1. orthorhombic Cd2SnTe3 (space group Pmn21, no. 31): LDA computed smallest valence-to-conduction band gap at the same k-point 1.296 eV
2. CsCl-type SrTe (space group Pm-3m): evGW@r²SCAN computed smallest valence-to-conduction band gap at the same k-point 1.794 eV [experiment: SrTe (Fm-3m): smallest direct gap 3.6 eV (optical spectroscopy)]